| formula | space group | case | method | remark | result | lab value |
|---|---|---|---|---|---|---|
| cubic LuSeCl | F4̄3m, no. 216 | - | PBEsol+SOC | - | calculated lowest direct bandgap 1.908 eV | - |
| tetragonal GeCl₄ | I4̄2m, no. 121 | - | r²SCAN | - | calculated lowest direct bandgap 4.955 eV | - |
| Mg2Cd3SSe4 | R3m | +0.75% biaxial strain in the (0001) plane | HSE06 | - | calculated lowest direct bandgap 2.036 eV | - |
| rhombohedral YAl₂Ga₂N₅ | R3m, no. 160 | - | HSE06 | - | calculated lowest direct bandgap 3.145 eV | - |
| SnBrI3 | P21 | at 1 GPa | r²SCAN+D3(BJ) | doubtful | calculated lowest direct bandgap 1.985 eV | - |
| tetragonal PbBiO₂I | I4mm, no. 107 | - | WC | - | calculated lowest direct bandgap 2.146 eV | - |
| trigonal ordered AlAs₀.₅Sb₀.₅ | P3m1, no. 156 | P = 2 GPa | M06-2X | - | calculated lowest direct bandgap 3.095 eV | - |
| rhombohedral InGa₆P₇ | R3m, no. 160 | biaxial ε_∥ = +2%, (0001) plane | HSE06 | - | calculated lowest direct bandgap 1.799 eV; strain energy 9.710 meV per atom; avg. in-plane stress (+ = tension) 3.563 GPa | - |
| monoclinic B₃PAsSb | Cm, no. 8 | - | HSE06 | - | calculated lowest direct bandgap 1.714 eV | - |
| tetragonal BaCa₂PAs | P4mm, no. 99 | - | HSE06 | - | calculated lowest direct bandgap 2.579 eV; hole effective mass (harmonic mean over directions) 1.464 m_e | - |
| InCl2Br | C2/m | - | HISS | - | calculated lowest direct bandgap 5.150 eV | - |
| Ga4AlAsP4 | R3m | - | r²SCAN | - | calculated lowest direct bandgap 1.773 eV | - |
| orthorhombic CsRbLi₂Hg₂Se₄ | Cmm2, no. 35 | - | evGW0@PBEsol | - | calculated lowest direct bandgap 3.535 eV | - |
| orthorhombic TiSi₃C₄ | Amm2, no. 38 | uniaxial [010] strain of +1.5% | LDA | - | calculated lowest direct bandgap 1.547 eV | - |
| monoclinic LiSO₃F | C2/m, no. 12 | - | HSE06+D3(BJ) | - | calculated lowest direct bandgap 8.197 eV | - |
| chalcopyrite AgGaS₂ | - | uniaxial [110] strain of +1.2% | DD-r²SCANH | - | calculated lowest direct bandgap 2.615 eV | unstrained AgGaS2 (chalcopyrite, I-42d): band gap 2.6 eV (direct, approximate) |
| β-SeO₂ | - | biaxial ε_∥ = -0.8%, (001) plane | PBE0 | - | calculated lowest direct bandgap 6.254 eV | - |
| GaS | R-3m | - | HSE06+D3 | - | calculated lowest direct bandgap 2.683 eV | GaS (3-layer polytype, R-3m): band gap 2.55 eV (film, room-temperature photoluminescence) |
| trigonal Sn₆STe₅ | P3̄m1, no. 164 | - | r²SCAN+rVV10+SOC | doubtful: the gap is so narrow that the bands may be crossed or inverted | calculated lowest direct bandgap 0.182 eV | - |
| Hf2NbV5S12 | P1 | +3.6% biaxial strain in the (001) plane | optB88-vdW | - | calculated lowest direct bandgap 0.514 eV | - |
| tetragonal ordered Ga₀.₂₅Al₀.₇₅N | P4̄m2, no. 115 | -3.6% biaxial strain in (001), no Poisson relaxation | HSE06 | - | calculated lowest direct bandgap 4.745 eV | Ga0.25Al0.75N (alloy, wurtzite, P63mc): band gap 5.25 eV (film, 300 K, deep-UV photoluminescence) |
| rhombohedral ordered In₀.₇₅Al₀.₂₅N | R3m, no. 160 | - | HSE06 | - | calculated lowest direct bandgap 1.127 eV | - |
| tetragonal Al₂SiS | I4̄2d, no. 122 | - | PBEsol | - | calculated lowest direct bandgap 1.424 eV | - |
| cubic NaYOsH₆ | F4̄3m, no. 216 | P = 12 GPa | DD-RSH-CAM | - | calculated lowest direct bandgap 5.257 eV | - |